Computed values

Experimentally, Ag3AsSe3 (R3c) at ambient pressure has a = 11.299, c = 8.759 Å (diffraction). With r2SCAN meta-GGA, we obtain for rhombohedral Ag3AsSe3 (space group R3c, No. 161) (at p = 1.5 GPa) a lattice parameter a of 11.30 Å, a lattice parameter c of 8.664 Å, a density of 6.612 g/cm^3, an average nearest-neighbor distance ⟨d_NN⟩ of 2.480 Å, a shortest Ag–X distance (X in the first shell) of 2.549 Å and a first-shell Ag bond distance (max.) of 2.826 Å.
Calculations on hexagonal cesium trichlorochromate(II) (space group P63/mmc, No. 194) with HSE06 hybrid DFT yield a total magnetic moment per atom of 0.80 μB per atom.
With PBE+D3(BJ), we obtain for tetragonal Ga2PSb (space group P-4m2, No. 115) ((001) in-plane biaxial strain of +3%, no out-of-plane cell relaxation) a lowest q = 0 optical phonon frequency ν_opt (minus sign if imaginary) of 72.23 cm^-1.
With LAK, we obtain for orthorhombic bismuth aluminum oxide Bi2Al4O9 (space group Pbam, No. 55) (ε_biax = -2.25% in the (001) plane) a harmonic mean of the directional hole effective masses of 1.828 m_0.
With r²SCAN+D3(BJ)-ATM, we obtain for ZrSnHf2Si4O16 (space group Immm) (-3.6% biaxial strain in the (001) plane) a conduction-band effective mass of 0.72 m_0.
Calculations on trigonal ScBP2 (space group P-3m1, No. 164) (-0.75% uniaxial strain parallel to [0001]) with DFT-LDA yield an electronic DOS in a window of about ±0.2 eV centered on the Fermi energy of 0.464 states/eV per atom.
With GGA-PBE, we obtain for tetragonal lead strontium titanium oxide PbSrTi2O6 (space group P4/mmm, No. 123) an atomic volume of 12.4 Å³/atom.
With GGA-PBEsol, we obtain for tetragonal strontium titanium manganese oxide Sr2TiMnO6 (space group P4/mmm, No. 123) (remark: not the ground state) a density of 5.478 g/cm^3, an average nearest-neighbor distance ⟨d_NN⟩ of 2.058 Å, a lattice parameter a of 3.852 Å, a lattice parameter c of 7.642 Å and an average of the 12 shortest interatomic distances from the Sr site of 2.716 Å.
With GGA-PBE, we obtain for rhombohedral aluminum indium nitride AlInN2 (space group R-3m, No. 166) an atomic volume of 10.7 Å³/atom.
With GGA-PBEsol, we obtain for orthorhombic Ga3AlSb2As2 (space group Pmm2, No. 25) (ε_biax = +1% in the (100) plane) (remark: doubtful: the gap is so narrow that the bands may be crossed or inverted) a calculated min. direct gap of 0.057 eV.
Calculations on orthorhombic PbSiGe2 (space group Pmm2, No. 25) with PET-OMAD-S (machine-learned potential) yield an E_f of 0.23 eV atom⁻¹.
In experiments on unstrained La2O3 (Ia-3), the volume is 18.62 Å³/atom (diffraction). With GGA-PBE, we obtain for hexagonal La2O3 (space group P-3m1) (+0.5% biaxial strain in the (0001) plane) an atomic volume of 16.7 Å³/atom.
In experiments on CoSi2 (Fm-3m), the volume is 12.87 Å³/atom (diffraction). With DFT-LDA, we obtain for fluorite-type cobalt disilicide (space group Fm-3m, No. 225) an atomic volume of 12.3 Å³/atom.
With GGA-PBE, we obtain for Cd6TeS3Se2 (space group Cm) (-1% biaxial strain in the (001) plane) a conduction-band effective mass of 0.08 m_0.
Calculations on tetragonal InBP2 (space group P-4m2, No. 115) ((001) in-plane biaxial strain of +3%, no out-of-plane cell relaxation) with PBE+D4 yield a calculated band-gap energy of 0.37 eV.
Measurements on unstrained ZnSe (phase not stated) find an electron mass of 0.17 m_e (300 K, zincblende and wurtzite not distinguished). Calculations on wurtzite zinc monoselenide (ε_biax = +3% in the (0001) plane) with WC yield a conduction-band effective mass of 0.07 m_0.
With GGA-PBEsol, we obtain for hcp copper (space group P63/mmc, No. 194) (at p = 6 GPa) (remark: without LO-TO splitting) a highest optical phonon frequency at Γ of 282 cm^-1.
With PBE+D3(BJ), we obtain for trigonal hafnium zirconium selenide Hf2ZrSe6 (space group P-3m1, No. 164) (ε_biax = +1.6% in the (0001) plane) an atomic volume of 24.9 Å³/atom.
Calculations on cubic niobium hemicarbide (space group Fd-3m, No. 227) with GGA-PBE yield an electronic DOS in a window of about ±0.4 eV centered on the Fermi energy of 0.723 states/eV per atom.
Experimentally, unstrained Fe0.25Co0.25Ni0.25Pt0.25 (alloy, Fm-3m) has a saturation moment per atom of 1.464 μB (magnetization isotherm at 50 K). With GGA-PBEsol, we obtain for FeCoPtNi (space group Pmmm) (+2% uniaxial strain along [010], other dimensions held) a total magnetic moment per atom of 1.39 μB per atom.
Calculations on SrCaPCl (space group P4/mmm) with GGA-PBEsol yield a calculated band-gap energy of 0.00 eV.
With PET-OMat-S+D3(BJ) (machine-learned potential), we obtain for rhombohedral aluminum(III) oxide (space group R3m, No. 160) a lowest q = 0 optical phonon frequency ν_opt (minus sign if imaginary) of 226.7 cm^-1.
With GW (G₀W₀@PBE), we obtain for 2H delafossite copper aluminum dioxide a calculated band-gap energy of 2.99 eV.
With DFT-LDA, we obtain for orthorhombic Fe-Ni compound Fe3Ni5 (space group Pmm2, No. 25) (ε_biax = +1% in the (001) plane) a calculated band-gap energy of 0.00 eV.